Calculated properties

| Crystal | Space group | Case | experimental value | Method | Remark | Result |
|---|---|---|---|---|---|---|
| AlInO3 | P63/mmc | (10-10) surface, 11.4 Å film | - | r²SCAN | - | calculated smallest direct gap 1.958 eV |
| In4AsSb3 | P-4m2 | neutral In-on-Sb antisite (site 1 of 2), 32-atom cell, from the pure elements | - | PBE | doubtful | defect formation energy 0.88 eV |
| orthorhombic TiTaAl4 | Amm2 | Pb replacing Al (Pb_Al) (site 2 of 4), 1 in 24 | - | PBEsol | - | substitution energy 2.05 eV |
| Ni2AsBi | P-6m2 | (11-20) surface, 7.6 Å film | - | PBEsol | - | density of states within about 0.2 eV of the Fermi level 0.662 states/eV per atom |
| tetragonal Pb3S2Se | I4/mmm | Cl replacing Se (Cl_Se), 1 in 5 | - | MACE-MPA-0 (machine-learned potential) | - | substitution energy -0.56 eV |
| trigonal Al2AsBi | P3m1 | neutral As on the Al site (As_Al) (next to 1 As and 3 Bi), 36-atom cell | - | PBE | doubtful | net spin moment of the cell 0.249 μB; largest spin moment on one atom 0.029 μB |
| rhombohedral Li2HfWO6 | R3 | - | - | PET-OMat-S (machine-learned potential) | - | volume 11.0 Å³/atom |
| ZrCl4 | P2/c | - | density = 2.8 g/cm³ (298 K), a = 6.361, b = 7.407, c = 6.256 Å (X-ray diffraction, on the paper's own axes) | PBE+D3(BJ) | - | density 2.783 g/cm³; mean distance to the nearest neighbour 2.396 Å; lattice constant c 6.219 Å; β of the conventional cell 108.6 °; mean distance from Zr to its 6 nearest neighbours 2.502 Å |
| monoclinic PdNi | C2/m | (100) surface, 8.5 Å film | - | LDA | - | work function 5.36 eV |
| GaAlPSb | - | film, in (11-20) orientation,, about 8 Å thick (on the ordered crystal's own axes), with Bi for the outermost Sb | - | PBE+D3(BJ) | - | calculated smallest direct gap 1.073 eV |
| WTiGe2 | Pmm2 | - | - | optB88-vdW | - | density of states within about 0.4 eV of the Fermi level 0.481 states/eV per atom |
| zinc blende Si0.5Ge0.5 | - | (110) surface, 9.9 Å film, hydrogen-capped | - | PBE | - | ionization energy 4.55 eV |